Calculated properties

Q: What does DFT-LDA give for trigonal Al2WO6 (11-20) in No. 162 (4.8 Å thick film) (remark: doubtful: it includes the strain energy of another functional's geometry)?
A: The surface energy per unit area is 1.67 J m-2.

Q: What does vdW-DF2 give for Hf_Ti (site 1 of 7) in orthorhombic Ti13Nb3 in No. 38 (1 of 26 replaced)?
A: The average DOS within approximately ±0.4 eV of the Fermi level is 1.458 states/eV per atom.

Q: What does DFT (PBEsol) give for Bi_Sn in trigonal Y3RhPd2Sn3 in No. 157 (1 of 9 replaced)?
A: The energy of substitution is 0.53 eV.

Q: What does hybrid DFT (HSE06) give for tetragonal LaRhBN (001) in No. 129 (14.9 Å thick film)?
A: The average DOS within approximately ±0.2 eV of the Fermi level is 0.192 states/eV per atom.

Task: estimate the DFT (r2SCAN) result for hexagonal Y2Ni2Te in No. 187.
Answer: cell length a 4.024 angstrom and c-axis lattice parameter 7.924 angstrom

Task: estimate the DFT (r2SCAN) result for a film with its surfaces parallel to the (110) planes of BaPdS2 (around 11 angstroms thick, outermost barium swapped out for lead).
Answer: calculated E_gap 0.69 eV

Task: estimate the mBEEF result for tetragonal CaTiO3 perovskite.
Answer: mean atomic volume 11.3 Å³ per atom
As measured, it has a volume of 11.76 Å³/atom (298 K, diffraction).

Q: What does DFT-LDA give for monoclinic ZrBrClI2 in No. 5 (remark: doubtful: it includes the strain energy of another functional's geometry)?
A: The enthalpy of mixing ΔH_mix from the C2/c end members ZrBr2I2 and ZrCl2I2 is 0.739 meV per atom.